DFT results

r2SCAN+U predicts that Ba2FeTeO6 (I4/mmm) has a net magnetic moment of 0.00 μB per atom.
r2SCAN+rVV10 predicts that SrYAuTe3 (Cmcm) has a density of 6.95 g/cm³, an energy above competing phases of 12 meV/atom and a cohesive energy of 4.32 eV/atom.
DFT-r2SCAN predicts that Mn2AlN4 (Fd-3m) has a density of 4.77 g/cm³, an energy above competing phases of 179 meV/atom, a cohesive energy of 4.80 eV/atom and a states at Fermi level of 0.05 per eV per atom.
DFT-HSE06 gives SnCl2 (Fm-3m) a theoretical band gap of 3.52 eV. In the lab, SnCl2 (Pnma) shows a band gap of 3.9 eV.
DFT (LDA) gives HoNiSb2 (P4/nmm) (compare: mixture) (remark: 4f levels left out) a volume in LDA of 20.51 Å³ per atom and a formation energy in LDA of -0.742 eV per atom.
r2SCAN+U predicts that CuCoF6 (C2/m) has a formation energy of -1.90 eV per atom.
the learned potential PET-OMATPES, at its own relaxed structure and not DFT's gives Cs2V2O5 (I4_1/amd) a volume in a learned potential, at its own relaxed structure of 17.82 Å³ per atom, a formation energy in a learned potential, at its own relaxed structures of -2.209 eV per atom and an energy above rivals in a learned potential, at its own relaxed structures of 272 meV per atom.
r2SCAN+rVV10 gives PdCl3 (P3_112) a density of 4.00 g/cm³, an energy above competing phases of -39 meV/atom and a cohesive energy of 2.76 eV/atom.
r2SCAN+U gives LiV3O4 (Pmmm) a net magnetic moment of 0.00 μB per atom.
r2SCAN+U+rVV10 gives cochromite (CoCr2O4) a net magnetic moment of 0.43 μB per atom. As measured, CoCr2O4 (Fd-3m) has a saturation moment per atom of 0.0257 μB (spinel, 4 K).
DFT-r2SCAN predicts that Y3NiAl3Ge2 (P-62m) has a volume of 19.3 Å³ per atom. When Y3NiAl3Ge2 (P-62m) is measured, the volume is 19.31 Å³/atom (diffraction).
DFT-PBE predicts that Ca2CuO3 (Immm) has a volume of 12.8 Å³ per atom. Experiment gives it a volume of 12.56 Å³/atom (diffraction).
r2SCAN+rVV10 predicts that Hf3VTe2 (C2/m) has a density of 10.34 g/cm³, an energy above competing phases of 133 meV/atom, a cohesive energy of 5.46 eV/atom and a states at Fermi level of 0.38 per eV per atom.
DFT-HSE06 predicts that Ac4Ni3O9 (I4mm) has a theoretical band gap of 1.40 eV.
DFT-r2SCAN gives CaB2O4(II) a formation energy of -2.94 eV per atom. In the lab, CaB2O4 (orthorhombic, Pbcn) shows a formation enthalpy of -2031 kJ/mol.
DFT-r2SCAN predicts that Mn4Ni3Cu3Si2 (C2/m) has a density of 7.21 g/cm³, an energy above competing phases of 6 meV/atom, a cohesive energy of 4.32 eV/atom and a states at Fermi level of 0.37 per eV per atom.
DFT-HSE06 predicts that NbON (P2_1/c) has a theoretical band gap of 1.71 eV.
r2SCAN+rVV10 predicts that LiVO3 (C2/c) has a volume of 9.9 Å³ per atom.
DFT-r2SCAN predicts that AgO (R-3) has a formation energy of -0.12 eV per atom. As measured, Ag2O2 (P21/c) has a formation enthalpy of -24.3 kJ/mol (single crystal, 298 K).
r2SCAN+rVV10 predicts that AgHgCl4 (P2_1/c) (remark: the magnetic order is undecided) has a net magnetic moment of 0.00 μB per atom.
DFT-r2SCAN predicts that PaHfSe4 (P2/m) has a theoretical band gap of 0.00 eV.
DFT-r2SCAN predicts that LaOsIrSi (Cmcm) has a net magnetic moment of 0.00 μB per atom.
DFT-r2SCAN gives CrMn2FeP4 (Cc) a formation energy of -0.50 eV per atom.
DFT-r2SCAN predicts that NaLiBa2F6 (Fm-3m) has an electronic permittivity by r2SCAN of 2.44.